HSE06 gives Bi6La3SbAs2 (C2/m, No. 12) (under biaxial strain of -1% in the (010) plane) a DOS within ~0.4 eV of E_F of 0.464 states/eV per atom, a strain energy of 2.198 meV/atom and a ⟨σ_∥⟩ (tension positive) of -1.234 GPa.
MACE-MPA-0 (machine-learned potential) predicts that Cu5Be3S6Se2 (P3m1, No. 156) has a mean atomic volume of 17.4 Å³ per atom.
HSE06 gives hafnium tin platinum sulfide (HfSn2PtS8) (C2/m, No. 12) (under biaxial strain of -3% in the (100) plane) a mean atomic volume of 21.9 Å³ per atom.
Stillinger-Weber (force field) gives 4H-ZnS (uniaxial [0001] strain of +0.5%) a strain energy of 0.092 meV/atom and a uniaxial tensile stress (negative in compression) of 0.321 GPa.
WC predicts that hexagonal close-packed Ni has a DOS within ~0.2 eV of E_F of 1.963 states/eV per atom, an average Fermi velocity of 2.031 10⁵ m/s, a spin polarisation of the electronic states near the Fermi level of -82.45 % and a max. atomic spin moment m_s of 0.660 Bohr magnetons. As measured, Ni (Fm-3m) has an ordered moment of 0.6 μB (for Ni, reduced to saturation at 0 K).
PBEsol predicts that Be4MgS2Se3 (Imm2, No. 44) (remark: doubtful) has a directionally averaged hole effective mass (harmonic mean) of 0.721 mₑ.
PET-MAD-S 1.6 (machine-learned potential) predicts that Hg3CdSe3Te (R3m, No. 160) has a mean atomic volume of 31.0 Å³ per atom.
PBE0 gives magnesium cadmium zinc telluride (Mg2CdZnTe4) (P-4m2, No. 115) (1.5 GPa) a theoretical band gap E_g of 3.18 eV.